DFT results

Formula, Symmetry, Case, Functional, Remark, Atomic volume [Å^3/atom], experiment
CO₂, Pbcn, -, HSE06+D3, doubtful: two programs disagree under rVV10, 15.5, "CO2 (Pa-3): volume 14.82 Å³/atom (150 K, diffraction)"
TiRu₃, I4/mmm, -, TM, -, 14.0, -
ScPd₆Pb₂, P6̄2m, -, DFT-r2SCAN, -, 17.7, -
SnAl₂GeP₄, Amm2, "ordering with Amm2 symmetry, 0% of pairs unlike", DFT-r2SCAN, -, 21.1, -
L10 VRh, -, P = 3 GPa, AM05, -, 13.0, VRh (P4/mmm) at ambient pressure: volume 13.58 Å³/atom (diffraction)
ordered NaSe₀.₅S₀.₅, P6₃mc, "biaxial ε∥ = +1.6%, (101̄0) plane", PET-OMat-S (machine-learned potential), -, 24.9, -
Hf2TiSiO8, Cmm2, -2% biaxial strain in the (001) plane, SevenNet-0 (machine-learned potential), -, 10.7, -
LiNaAl₂Se₄, Pmm2, -, DFT-HSE06, -, 24.8, -
CI₃F, Pnma, P = 6 GPa, r2SCAN+D3(BJ), -, 24.6, -
MoWCo4Ni2, Cmmm, +1.2% biaxial strain in the (010) plane, r2SCAN+rVV10, -, 11.4, -
Cd₂SnZn₂Te₅, Cm, -, DFT-PBEsol, -, 33.1, -
Pb2Mg6Se4Te3S, Fmm2, -, DFT-r2SCAN, -, 31.2, -
FePtNi₄, C2/m, -, EAM (force field), -, 11.3, -
SnO₂, Fd3̄m, [110] axis strained uniaxially by -3.6%, BLYP, -, 16.2, unstrained SnO2 (P42/mnm): volume 11.97 Å³/atom (diffraction)
Ag₃CuY₄Te₈, P4̄, -, DFT-r2SCAN, -, 36.1, -
Ru₂Cu₇Al₃, I4̄m2, "biaxial ε∥ = +2%, (001) plane", DFT-PBEsol, -, 12.4, -